Calculated properties

Calculations on NaLaPd₂In₄ (#38) with r2SCAN meta-GGA yield a mean atomic volume of 22.9 Å³/atom.
With r²SCAN+rVV10, we obtain for lead dioxide (#11) an E_hull of 147 meV/atom, a cohesive energy (E_coh) of 3.82 eV atom⁻¹, a ρ_calc of 7.85 g cm⁻³ and a heat of formation with spin-orbit effects included of -0.799 eV atom⁻¹. Experiment gives PbO2 (P42/mnm) a cohesive energy of 970.7 kJ/mol (298 K) and a density of 9.37 g/cm³ (298 K). Experiment gives PbO2 (rutile, P42/mnm) a formation enthalpy of -277 kJ/mol (298 K).
With r²SCAN+rVV10, we obtain for LiTl₂BSe₄ (#82) a mean atomic volume of 23.8 Å³/atom.
Calculations on La₂Mg₃Cu₉ (#21) with r2SCAN meta-GGA yield an E_form of -0.13 eV atom⁻¹.
Calculations on CaMg₃Pd (#62) with r2SCAN meta-GGA yield a dNN(Mg–Pd) of 2.69 Å and a dNN(Ca–Pd) of 3.09 Å.
With r²SCAN+rVV10, we obtain for LaYTeS (#160) a Fermi-level DOS including spin-orbit effects of 0.13 per eV per atom.
Calculations on Tl2USe2S2 (Immm) with r²SCAN+rVV10 yield an average atomic basin volume of thallium from Bader analysis of 28.9 Å3, an average atomic basin volume of uranium from Bader analysis of 18.1 Å3, an average atomic basin volume of selenium from Bader analysis of 32.4 Å3 and an average atomic basin volume of sulfur from Bader analysis of 26.5 Å3.
Calculations on CsRb2KAu4 (R-3m) with r2SCAN meta-GGA yield an E_form of -0.31 eV atom⁻¹.
With r2SCAN meta-GGA, we obtain for Ba₅Mg₄Si₄ (#87) a dNN(Mg–Si) of 2.74 Å and a dNN(Ba–Si) of 3.36 Å.
With r2SCAN meta-GGA, we obtain for Au₄GaSn (#12) a resistivity × MFP, worst axis of 13.7 ×10⁻¹⁶ Ω m².
With r²SCAN+U, we obtain for Ca₂TiWO₆ (#2) a logarithmic volume derivative of the magnetic moment of 0.40 and a K of 181 GPa.
Calculations on Ag₂Ga₂TeSe₃ (#5) with r²SCAN+rVV10 yield an occupied Te 5s band center relative to the valence band maximum of -11.19 eV, a tellurium 5p occupation number per atom of 4.4, an occupied Te 5p band center relative to the valence band maximum of -2.54 eV, a selenium 4p occupation number per atom of 4.6 and an occupied Se 4p band center relative to the valence band maximum of -3.10 eV.
With HSE06 hybrid DFT, we obtain for KBa2CrCl8 (P-1) a magnitude of the largest Cr magnetic moment within atomic spheres of 2.75 μB.
With r2SCAN meta-GGA, we obtain for AgRu₂(P₂O₇)₂ (#2) an Ag 4d partial density of states at the Fermi level per eV per Ag atom of 0.010, a Ru 4d partial density of states at the Fermi level per eV per Ru atom of 1.18, a P 3p partial density of states at the Fermi level per eV per P atom of 0.013 and an O 2p partial density of states at the Fermi level per eV per O atom of 0.048.
Calculations on K3SbTe4 (I-43m) with r²SCAN with spin–orbit coupling yield a spin-orbit splitting energy Δ0 of the valence band of 0.53 eV, a VB spin splitting of 4 meV and a spin-orbit-induced spin splitting in the conduction band of 0.00 meV.
Calculations on SnBF₄ (#14) with r2SCAN meta-GGA yield a DOS(EF) of 0.010 per eV per atom.
With r²SCAN+rVV10, we obtain for C12H24CdCl6N4O2 (P-1) a single-crystal elastic constant C24 of 7.6 GPa, a single-crystal elastic constant C25 of -1.8 GPa, a single-crystal elastic constant C26 of -4.3 GPa, a single-crystal elastic constant C34 of 8.7 GPa, a single-crystal elastic constant C35 of -0.5 GPa and a single-crystal elastic constant C36 of -5.5 GPa.
With HSE06 hybrid DFT, we obtain for C₁₆H₉ClF₃N₃O₂ (#7) a theoretical Eg of 3.99 eV.
With r2SCAN meta-GGA, we obtain for Ba2PbOsO6 (P-1) a resistivity × MFP, worst axis of 100 ×10⁻¹⁶ Ω m² and a transport spin polarization of 100 %.
Calculations on ScV₄Mn₅ (#123) with r2SCAN meta-GGA yield a wavelength of the reflectance dip of 480 nm and a reflectivity at the dip wavelength of 45 %.
With r2SCAN meta-GGA, we obtain for Tm₂Pt (#62) an interband contribution to ε2 at 0.5 eV of 74, an interband contribution to ε2 at 0.75 eV of 39, an interband contribution to ε2 at 1 eV of 22, an interband contribution to ε2 at 1.25 eV of 15, an interband contribution to ε2 at 1.5 eV of 13 and an interband contribution to ε2 at 2 eV of 18.
With r²SCAN+rVV10, we obtain for C₂₂H₃₀N₁₂NiO₈ (#2) an electron effective mass m* of 6.30 mₑ.
With r2SCAN meta-GGA, we obtain for Y2Ir3PtSi4 (P-4m2) an interband contribution to ε2 at 3 eV of 8.8 and an interband contribution to ε2 at 5 eV of 9.2.
With r²SCAN+rVV10, we obtain for C12H16O4 (P-1) a mean atomic volume of 8.4 Å³/atom. Measurements on it find a volume of 8.88 Å³/atom (diffraction).